Calculated properties

According to DFT-r2SCAN, monoclinic F5 Lu1 Mg1 in C2/c, #15 has a volumetric mass density of 5.135 g/cc, a mean NN distance of 1.984 Å, a unit-cell parameter a of 8.818 Å, a lattice parameter b of 6.449 Å, a unit-cell parameter c of 7.350 Å and a conventional unit-cell parameter β of 114.4 °.

According to DFT-HSE06, tetragonal Ag1 Lu1 S2 in I4_1md, #109 (3 GPa) has a unit-cell parameter a of 5.306 Å, a unit-cell parameter c of 11.63 Å, a volumetric mass density of 7.040 g/cc, a mean NN distance of 2.650 Å, a minimum first-shell distance around Lu of 2.642 Å and a first-shell Lu bond distance (max.) of 2.683 Å.

According to DFT (LDA), trigonal Ge1 Si5 in P-3m1, #164 has an average volume per atom of 19.9 Å³/atom.

At the DFT-PBEsol level, trigonal Co8 Mo1 Ti2 W1 in P3m1, #156 ([0001], [1-100] shear strain component = +5.4%) shows an electronic density of states near the Fermi level (within about 0.4 eV) of 1.429 states/eV per atom, a spin polarisation near the Fermi level of -10.81 %, a maximum site-projected spin moment of 0.731 μ_B, a strain energy per atom of 9.325 meV atom⁻¹ and a shear stress σs of 4.568 GPa.

According to DFT-PBEsol, Sc4Ir3Pd in Cmmm has an average volume per atom of 16.5 Å³/atom.

According to PBEsol+SOC, LaCuSb2O7Cl in P4/mmm has a magnetization M of 0.09 μB per atom.

According to rev-vdW-DF2, trigonal Mn3 Pd1 Pt2 in P3m1, #156 (FM ordering) has an electronic density of states near the Fermi level (within about 0.4 eV) of 1.278 states/eV per atom, a spin polarisation near the Fermi level of 20.25 % and a maximum site-projected spin moment of 3.423 μ_B.

According to DFT-PBEsol, rhombohedral Ag2 Co3 Mo2 in R3m, #160 (fixed Ti2Co3Ag2 cell) has a magnetization M of 0.41 μB per atom.

At the DFT-PBEsol level, tetragonal Al2 Ga2 Lu1 in I4/mmm, #139 (biaxial ε∥ = +2%, (001) plane) (remark: doubtful) shows a strain energy per atom of 5.714 meV atom⁻¹.

At the DFT-r2SCAN level, cubic Mo1 Nb2 Ni1 in Fm-3m, #225 shows an electronic density of states near the Fermi level (within about 0.2 eV) of 1.159 states/eV per atom and a mean Fermi velocity ⟨vF⟩ of 3.311 10⁵ m/s.

At the DD-RSH-CAM level, monoclinic F3 Rn1 in P2_1/c, #14 (fixed XeF3 cell) shows a calculated energy band gap of 7.10 eV.

According to DFT-r2SCAN, tetragonal Fe1 Mo1 O6 Sr2 in I4/m, #87 has an average volume per atom of 12.3 Å³/atom. When Fe1 Mo1 O6 Sr2 (I4/mmm) is measured, the volume is 12.28 Å³/atom (diffraction).

According to DFT-PBEsol, NaZrPO5 in C2/c (+3.6% biaxial strain in the (001) plane, other dimensions held) (remark: doubtful) has an average electron effective mass of 1.35 m0.

At the PET-OMat-S (machine-learned potential) level, tetragonal Mn8 Zn1 in I4/mmm, #139 shows an average volume per atom of 11.5 Å³/atom.

At the DFT-HSE06 level, monoclinic Ir1 Sn1 Te4 in P2/m, #10 (P2/m configuration, 67% heteroatomic pairs) shows a calculated energy band gap of 0.00 eV.

At the PET-OMat-S (machine-learned potential) level, tetragonal C1 Mg1 Zn1 in P4_222, #93 shows an average volume per atom of 12.6 Å³/atom.